r2SCAN meta-GGA gives Hf3Zr4N7 (hafnium zirconium nitride) in C2/m, no. 12 (+3% biaxial strain in the (100) plane) a density of states within about 0.4 eV of the Fermi level of 0.325 states/eV per atom.
HSEsol gives Mg6SSe5 in P3m1, no. 156 a computed band gap of 3.62 eV.
PBE+U predicts that a 2D slab of NiCl2 (nickel(II) chloride) (+1.2% biaxial strain in its plane) has a lowest optical phonon at the zone centre (negative if imaginary) of 149.8 cm⁻¹.
DFT-LDA gives NiAs-type SnCu (+0.5% uniaxial strain along [0001]) a computed band gap of 0.00 eV.
PBE0@PBE gives Ba2SrSeO6 in R-3, no. 148 (on the lattice of Ba2SrWO6) a computed smallest direct gap of 4.718 eV.
In the lab, unstrained AgCl (Fm-3m) shows an electronic permittivity of 3.92 (298 K) and a refractive index of 2.0638 (at 600 nm, 297.05 K). DFT (PBE) gives rock-salt AgCl in Fm-3m (-3% biaxial strain in the (111) plane, other dimensions held) a lowest optical phonon at the zone centre (negative if imaginary) of 117.5 cm⁻¹, a mean electronic relative permittivity of 5.147, a long-wavelength refractive index (mean over directions) of 2.269 and a birefringence (extraordinary less ordinary index) of 0.024.
PET-OMat-S (machine-learned potential) gives Mn5Fe5B4Si2 in Cm (-1% biaxial strain in the (001) plane) a volume of 9.7 Å³ per atom.
r2SCAN meta-GGA predicts that Zn4S3Se in Pm, no. 6 (+1.5% uniaxial strain along [001], other dimensions held) has a hole mass (harmonic mean over directions) of 0.438 m_e, an energy relative to the unstrained cell of 1.484 meV/atom and a uniaxial stress, positive in tension of 1.699 GPa.
GFN1-xTB (tight binding) predicts that RuNi3Si8 in P4/mmm has a lowest optical phonon at the zone centre (negative if imaginary) of -103.8 cm⁻¹.
r²SCAN+rVV10 predicts that Mo3ReS4Se4 in P3m1, no. 156 (-1% biaxial strain in the (0001) plane) has a density of states within about 0.4 eV of the Fermi level of 0.243 states/eV per atom.
RPBE gives Ba2FeNbO6 (barium iron niobate) in P4/mmm, no. 123 (P4/mmm order with 33% unlike pairs) (remark: not the ground state) a net moment of 0.44 μB per atom.
PET-OMat-S+D3(BJ) (machine-learned potential) gives GaAl3As4 (gallium aluminum arsenide) in Amm2, no. 38 an energy of formation of -0.38 eV per atom.
Experiment gives unstrained BaZrS3 (orthorhombic perovskite, Pnma) a band gap of 1.96 eV (single crystal, 80 K, photoluminescence). optB88-vdW gives BaZrS3 (barium zirconium sulfide) in P6_3/mmc, no. 194 (on the lattice of BaZrSe3) a computed smallest direct gap of 0.333 eV.
PBE+U gives MnRu2O4 (manganese ruthenium oxide) in I4_1/amd, no. 141 a net moment of 0.54 μB per atom.
PET-MAD-S 1.6 (machine-learned potential) gives Mg2Hg4S3Te3 in P3m1, no. 156 an elastic constant C44 of 11.89 GPa.
DFT (PBEsol) predicts that SnGeO4 in Cmmm, no. 65 has a computed band gap of 0.93 eV.
DFT (PBE) gives the Ni-Cu compound NiCu in Cmmm, no. 65 a volume of 11.4 Å³ per atom.
r2SCAN meta-GGA gives Cd2Zn2S3Te in P3m1, no. 156 a volume of 24.5 Å³ per atom.
DFT (PBEsol) predicts that Hf2Si3Ge5 in I-4m2, no. 119 has a density of states within about 0.2 eV of the Fermi level of 0.429 states/eV per atom.
DFT (PBEsol) predicts that the Ta-Co-Rh-Cu compound Ta4Co6RhCu in Cm, no. 8 (-2.4% biaxial strain in the (100) plane, other dimensions held) has a mean distance to the nearest neighbour of 2.423 Å, a shortest distance from Co to its first shell of neighbours of 2.282 Å and a longest distance from Co to its first shell of neighbours of 2.917 Å.
As measured, unstrained CsAgF3 (I4/mcm) has a volume of 17.94 Å³/atom (diffraction). DFT (PBE) predicts that tetragonal perovskite CsAgF3 (+1.5% uniaxial strain along [110]) has a volume of 18.9 Å³ per atom.
rVV10 predicts that PbZnS2 (lead zinc sulfide) in P-6m2, no. 187 has a volume of 28.3 Å³ per atom.
Measurements on unstrained Na2SiO3 (Cmc21) find a volume of 12.58 Å³/atom (diffraction). DFT (PBEsol) gives Na2SiO3 (sodium metasilicate) in Cmc2_1, no. 36 (+1% biaxial strain in the (010) plane) a volume of 13.1 Å³ per atom.
RPBE predicts that TlNaI2 (thallium sodium iodide) in P4/mmm, no. 123 has a lowest optical phonon at the zone centre (negative if imaginary) of -33.38 cm⁻¹.
PW91+SOC predicts that Pt4GeSi3 in Pm, no. 6 (-1.2% biaxial strain in the (100) plane) has a density of states within about 0.2 eV of the Fermi level of 0.255 states/eV per atom.
DFT (PBEsol) gives YSc2InN4 (yttrium scandium indium nitride) in Cmme, no. 67 a density of 5.905 g/cm³, a mean distance to the nearest neighbour of 2.255 Å, a lattice constant a of 6.498 Å, a lattice constant b of 9.287 Å and a lattice constant c of 6.517 Å.
DFT (PBE) gives the Er-Mn-Sn compound Er4Mn3Sn8 in Pmm2, no. 25 a volume of 24.2 Å³ per atom.
SevenNet-l3i5 (machine-learned potential) gives LiFeS2O8 in C2/m, no. 12 (-0.75% biaxial strain in the (100) plane) a volume of 12.1 Å³ per atom.
optB88-vdW predicts that Zn2HfSnO6 (zinc hafnium tin oxide) in R3, no. 146 (+1% biaxial strain in the (0001) plane) has a computed smallest direct gap of 2.712 eV.
DFT (PBEsol) predicts that In3GaN4 in P3m1 (+1% biaxial strain in the (0001) plane) has a lattice constant a of 3.482 Å, a lattice constant c of 22.32 Å, a density of 6.661 g/cm³, a mean distance to the nearest neighbour of 2.081 Å, a shortest distance from Ga to its first shell of neighbours of 1.931 Å and a longest distance from Ga to its first shell of neighbours of 2.082 Å.
CHGNet 0.3.0 (machine-learned potential) gives SnZnPF in P4/mmm, no. 123 an elastic constant C44 of 5.09 GPa, a Poisson's ratio (Hill average) of 0.378, a longitudinal speed of sound in a polycrystal of 4.454 km/s, a transverse speed of sound in a polycrystal of 1.973 km/s and an elastic Debye temperature of 247.9 K.
When unstrained SiC (phase not stated) is measured, the band gap is 3.26 eV. DFT (PBEsol) predicts that 14H-SiC in P3m1 (-1.6% uniaxial strain along [11-20]) has a computed band gap of 1.52 eV.